Calculated properties

We ran MACE-MPA-0 (machine-learned potential) on In6AlBN8 (P-42m) and found that its atomic volume is 13 A^3/atom.
When RuCoIrSi6 (Imm2) is calculated with r2SCAN, the atomic volume is 14 A^3/atom.
We ran PBE on orthorhombic dicobalt silicide (↑↓↑↓ spin stacking of (010) planes) and found that its atomic volume is 11 A^3/atom. In the lab, Co2Si (Pnma) shows a volume of 10.89 Å³/atom (diffraction).
When FeNi₆Pt (Fm-3m, no. 225) ((001) in-plane biaxial strain of -0.75%) is calculated with PET-OMat-S (machine-learned potential), the atomic volume is 12 A^3/atom.
We ran PET-OMat-S (machine-learned potential) on O₈RuV₃ (Cmmm, no. 65) (uniaxial [001] strain of -1%) (remark: doubtful: it relaxed to a cell whose proportions differ from the given one's by over 8%) and found that its atomic volume is 10 A^3/atom.
When GeO₆Si₂ (C222, no. 21) ((100) in-plane biaxial strain of +1.2%) is calculated with MACE-MPA-0 (machine-learned potential), the atomic volume is 15 A^3/atom.
We ran r²SCAN+rVV10 on Al₂B₂N₃P (P-6m2, no. 187) and found that its atomic volume is 15 A^3/atom.
When NiPdSi₄Ti₂ (Pm, no. 6) (pressurized to 1.5 GPa) is calculated with r2SCAN, the atomic volume is 14 A^3/atom.